An ultrathin sheet of Bi₂SSeTe (space group R3m) (2 layers thick) was studied in PBE+D3(BJ) (remark: doubtful), where its ionization potential (IP) equals 5.76 eV.

Within optB88-vdW, a sheet of Cu2WS2Se2 (space group Cmm2) (1 layer) (remark: doubtful) is found to have an ionization potential (IP) of 5.67 eV.

The (112̄0) facet of hexagonal InN (t_film = 5.3 Å) was studied in revPBE+D3(BJ), where its ionization potential (IP) equals 5.07 eV.

An ultrathin sheet of LiO₄I (space group I4₁/a) (2 layers thick) was studied in PBE0@PBE, where its ionization potential (IP) equals 10.05 eV.

Within HSE06@PBE, the (001) facet of rutile GeO₂ (t_film = 8.7 Å) is found to have an ionization potential (IP) of 8.45 eV.

Within DFT-PBE, the (010) facet of ordered In₀.₂₅Al₀.₂₅Ga₀.₅P (space group Cm) (t_film = 4.0 Å) is found to have an ionization potential (IP) of 5.75 eV.

The (112̄0) facet of CsLuS₂ (space group R3̄m) (t_film = 7.9 Å) was studied in DFT-PBEsol, where its ionization potential (IP) equals 4.28 eV.

The (11-20) surface of BaCa2Sb2 (space group P-3m1) (10.2 Å film) was studied in DFT-PBEsol, where its ionization potential (IP) equals 3.35 eV.

The (110) facet of AlN (space group F4̄3m) (t_film = 7.8 Å) was studied in DFT-r2SCAN, where its ionization potential (IP) equals 5.63 eV. Experiment gives AlN (P63mc) an ionisation energy of 9.5 eV (air-exposed epitaxial film, unchanged after sputter and anneal, synchrotron ARUPS).

An ultrathin sheet of Sn₃Se₄S₂ was studied in DFT-PBE, where its ionization potential (IP) equals 6.16 eV.

The (010) surface of AlNbO4 (space group Cmmm) (9.7 Å film) was studied in DFT-PBE, where its ionization potential (IP) equals 7.17 eV.

An ultrathin sheet of SnPtS₄ (space group C2/m) (2 layers thick) was studied in MS2, where its ionization potential (IP) equals 6.27 eV.

The (0001) surface of In2S3 (space group R-3c) (11.7 Å film) was studied in RPBE, where its ionization potential (IP) equals 6.69 eV.

Within DFT-PBE, the (112̄0) facet of α-GeTe (space group R3m) (t_film = 6.2 Å) is found to have an ionization potential (IP) of 4.69 eV.

The (112̄0) facet of ordered In₀.₆Ga₀.₄As₀.₆Sb₀.₄ (space group R3m) (t_film = 8.6 Å) was studied in DFT-PBEsol, where its ionization potential (IP) equals 4.77 eV.

Within r2SCAN+rVV10, an ultrathin sheet of tungstenite (WS₂) (space group P6₃/mmc) (3 layers thick) is found to have an ionization potential (IP) of 5.44 eV. As measured, WS2 (R3m) has an ionisation energy of 5.74 eV (film, 1 layer).

An ultrathin sheet of As (+2% in-plane biaxial strain) was studied in HSE06+D3(BJ), where its ionization potential (IP) equals 4.28 eV.

Within DFT (LDA), a thin film exposing the (110) face of BPC₂ (~11 Å thick ({112} of the parent tetragonal lattice), outermost B replaced by Ga) is found to have an ionization potential (IP) of 5.04 eV.

An ultrathin sheet of ordered Sn₀.₅Ge₀.₅Se₂ was studied in DFT-HSE06, where its ionization potential (IP) equals 6.24 eV.

The (110) facet of zinc-blende AlSb (t_film = 13.1 Å) was studied in DFT-r2SCAN, where its ionization potential (IP) equals 5.08 eV. Measurements on it find an ionisation energy of 5.15 eV (single crystal, (110) face, photoelectric threshold).

Within DFT-HSE06, an ultrathin sheet of 3R-MoS₂ (space group R3m) (3 layers thick) (remark: doubtful) is found to have an ionization potential (IP) of 5.82 eV. Experimentally, MoS2 (2H monolayer, P63/mmc) has an ionisation energy of 6.02 eV (monolayer, UPS).

An ultrathin sheet of Sb₂Se₂Te (space group R3̄m) (2 layers thick) was studied in PBE+D3(BJ), where its ionization potential (IP) equals 5.08 eV.

Within DFT-PBEsol, a sheet of GeCr2SiSe6 is found to have an ionization potential (IP) of 5.70 eV.

Within DFT (LDA), a sheet of Ga3P3H2 (space group R3m) (2 layers) (remark: doubtful) is found to have an ionization potential (IP) of 2.91 eV.

The (11-20) surface of Li2TaSbO6 (space group R-3) (10.3 Å film) was studied in HSE06@PBE, where its ionization potential (IP) equals 8.43 eV.

The (112̄0) facet of Ca₂SbCl (space group P3m1) (t_film = 9.2 Å) was studied in PBE+D3, where its ionization potential (IP) equals 4.06 eV.

Within TPSS, the (100) facet of Sc₅InN₆ (space group C2/m) (t_film = 14.3 Å) is found to have an ionization potential (IP) of 3.32 eV.

Within DFT-PBEsol, chlorine replacing bromine in a sheet of MoAsBr (1 out of 12) (remark: doubtful) is found to have an ionization potential (IP) of 6.00 eV.

Within HSE06@PBE, the (112̄0) facet of CuPt-ordered Al₀.₅Ga₀.₅As (t_film = 12.2 Å) is found to have an ionization potential (IP) of 5.49 eV.

The (001) facet of anosovite-type Ta₃N₅ (t_film = 15.4 Å) was studied in BLYP, where its ionization potential (IP) equals 4.52 eV. Experiment gives Ta3N5 (orthorhombic, Cmcm) an ionisation energy of 6.2 eV (nanostructure, UPS).

Within DFT-PBE, the (0001) facet of SnO₂ (space group P3₂21) (t_film = 6.4 Å) is found to have an ionization potential (IP) of 7.97 eV. Measurements on SnO2 (P42/mnm) find an ionisation energy of 8.6 eV.

The (110) facet of rock-salt LiCl (space group Fm3̄m) (t_film = 7.2 Å) was studied in DFT-PBEsol, where its ionization potential (IP) equals 6.78 eV.